compound & symmetry & case & theory & remark & result & measured \\
\hline
MgCNi3 & Pm-3m & -3.6% biaxial strain in the (001) plane, other dimensions held & PBEsol & - & ρ$_{0λ}$ along c 10.01 10⁻¹⁶ Ω m²; E(ε) − E(0) 45.06 meV/atom; mean in-plane normal stress in the tension-positive convention -20.69 GPa & - \\
sphalerite (zinc monosulfide) & - & 6 GPa & Stillinger-Weber (force field) & - & mean atomic volume 18.8 Å3/atom & ZnS (F-43m) at ambient pressure: volume 19.09 Å³/atom (diffraction) \\
Al$_{2}$GaN$_{4}$Sc & P$\bar{4}$2m & +2.4% biaxial strain parallel to (001) & PBEsol & - & G$_{VRH}$ 74.57 GPa; VRH Young's modulus 195.0 GPa; elastic constant C$_{11}$ 249.1 GPa; elastic constant C$_{12}$ 121.0 GPa; elastic constant C$_{13}$ 146.5 GPa & - \\
rutile tin(IV) oxide & P4$_{2}$/mnm & +0.75% biaxial strain parallel to (001) & PBE & - & harmonic average of the effective mass of holes over crystal directions 1.471 mₑ; E(ε) − E(0) 1.041 meV/atom; mean in-plane normal stress in the tension-positive convention 1.988 GPa & - \\
Si$_{2}$TaV & P$\bar{6}$m2 & - & PBEsol & - & theoretical density 6.226 g/cm^3; average nearest-neighbour interatomic distance 2.421 Å; a-axis lattice constant 4.281 Å; lattice constant c 4.841 Å; avg. NN distance at the Si site (5 neighbors) 2.451 Å & - \\
MoZr3N4 & P-6m2 & - & r²SCAN & without LO-TO splitting & highest optical phonon frequency at Γ 592 cm-1 & - \\
AlMoNbTi & F$\bar{4}$3m & - & PBEsol & - & E$_{form}$ -0.23 eV/atom & - \\
rock-salt BaSe & Fm-3m & - & PET-OMAD-S (machine-learned potential) & - & mean atomic volume 35.3 Å3/atom & volume 35.94 Å³/atom (diffraction) \\
ZnCd3Te4 & P-43m & - & PBEsol & - & transverse acoustic velocity v$_{T}$ in polycrystalline form 1.668 km/s; θ$_{D}$ from elastic constants 174.5 K & - \\
NRuW & P4/nmm & - & PBEsol & without LO-TO splitting & highest optical phonon frequency at Γ 642 cm-1 & - \\
Be$_{2}$P$_{2}$Pb & P$\bar{3}$m1 & - & PET-MAD-S 1.6 (machine-learned potential) & without LO-TO splitting & highest optical phonon frequency at Γ 485 cm-1 & - \\
Al$_{2}$CuTi & P$\bar{6}$m2 & - & EAM (force field) & - & minimum optical phonon frequency ω$_{min}$ at the Γ point (imaginary modes negative) 66.44 cm-1 & - \\
gamma-MoC & P-6m2 & - & r²SCAN & - & density of electronic states g(E) within roughly 0.2 eV on either side of the Fermi level 0.197 states/eV per atom; Fermi velocity averaged over the Fermi surface 5.787 10⁵ m/s; intraband plasma frequency ω$_{p}$ (isotropic average) 4.180 eV; basal-plane Drude plasma energy ħω_p 4.365 eV; Drude plasma frequency for light polarized along c 3.782 eV; ρ$_{0λ}$ averaged over transport directions 17.22 10⁻¹⁶ Ω m² & - \\
MoPdSi$_{2}$ & P4/mmm & - & PBEsol & - & θ$_{D}$ from elastic constants 299.2 K & - \\
GaInN$_{2}$ & R$\bar{3}$m & - & PET-MAD-S 1.6 (machine-learned potential) & - & mean atomic volume 11.0 Å3/atom & - \\
B1 strontium monotelluride & - & - & revPBE & - & computed min. direct gap 2.482 eV & smallest direct gap 3.6 eV (optical spectroscopy) \\